DFT results

When Mn3Fe2Pd (space group P3m1) (on the lattice of Mn3Fe2Ni) is calculated with hybrid DFT (HSE06), the density of states within about 0.2 eV of the Fermi level is 0.406 states/eV per atom, the spin polarisation near the Fermi level is -41.21 % and the largest spin moment on one atom is 4.200 μB.
When TlTe2 (space group C2/m) is calculated with hybrid DFT (HSE06), the density of states within about 0.2 eV of the Fermi level is 0.069 states/eV per atom.
When TiTa2W5 (space group Pm) is calculated with hybrid DFT (HSE06), the density of states within about 0.2 eV of the Fermi level is 0.731 states/eV per atom.
Experimentally, KMnAs (P4/nmm) has an ordered moment of 4.03 μB (powder, for Mn, 14 K, neutron diffraction). We ran LDA (VWN) on KMnAs (space group P4/nmm) (remark: not the ground state) and found that its density of states within about 0.2 eV of the Fermi level is 0.726 states/eV per atom, its spin polarisation near the Fermi level is -29.42 % and its largest spin moment on one atom is 1.792 μB.
We ran DFT-PBEsol on NbCo4Al3 (space group P4/mmm) and found that its density of states within about 0.2 eV of the Fermi level is 0.427 states/eV per atom.
In experiments on unstrained UPSe (P4/nmm), the ordered moment is 1.35 μB (for U, 4 K, neutron powder diffraction). When UPSe (space group P4/nmm) (+0.8% [001] uniaxial strain) is calculated with DFT-PBEsol, the density of states within about 0.2 eV of the Fermi level is 1.942 states/eV per atom, the spin polarisation near the Fermi level is 80.36 %, the largest spin moment on one atom is 1.830 μB, the energy relative to the unstrained cell is 0.294 meV/atom and the uniaxial stress, positive in tension is 0.650 GPa.
We ran LAK on BaMg2LaFe (space group P4/mmm) (+1% (001) biaxial strain) and found that its density of states within about 0.2 eV of the Fermi level is 0.801 states/eV per atom.
When lithium tetrathioantimonate (Li3SbS4) (space group I4/mmm) (4.5 GPa) is calculated with DFT-PBEsol, the density of states within about 0.2 eV of the Fermi level is 0.490 states/eV per atom.
We ran DFT-PBEsol on Ti4CoCu3 (space group Pmm2) and found that its density of states within about 0.2 eV of the Fermi level is 0.779 states/eV per atom.
We ran DFT (LDA) on Mo2Ru3Ni3 (space group P-6m2) and found that its density of states within about 0.2 eV of the Fermi level is 0.809 states/eV per atom.
When W2Mo (space group Cmcm) (ε_biax = +2.4% in the (001) plane, all other strains zero) is calculated with DFT (r2SCAN), the density of states within about 0.2 eV of the Fermi level is 0.448 states/eV per atom and the mean in-plane stress, positive in tension is 14.79 GPa.
When Zr3S3Se2Te (space group P3m1) (+1.6% (0001) biaxial strain) is calculated with HSE06+D3(BJ), the density of states within about 0.2 eV of the Fermi level is 0.118 states/eV per atom.
We ran vdW-DF2 on CoFe2Se4 (space group C2/m) and found that its density of states within about 0.2 eV of the Fermi level is 0.866 states/eV per atom, its spin polarisation near the Fermi level is -33.42 % and its largest spin moment on one atom is 1.992 μB.
When Mn4Fe2AlGa (space group Pmmm) is calculated with LDA (VWN) (remark: doubtful: the average over energy may be far from the value at the Fermi level itself, and can even change the other way), the density of states within about 0.2 eV of the Fermi level is 0.846 states/eV per atom.
We ran mBEEF on GaAlSb2 (space group P63mc) and found that its density of states within about 0.2 eV of the Fermi level is 0.245 states/eV per atom.
We ran v2-sregTM on Ir3Te4 (space group R-3m) (ε_biax = +1.6% in the (11-20) plane, all other strains zero) and found that its density of states within about 0.2 eV of the Fermi level is 0.935 states/eV per atom.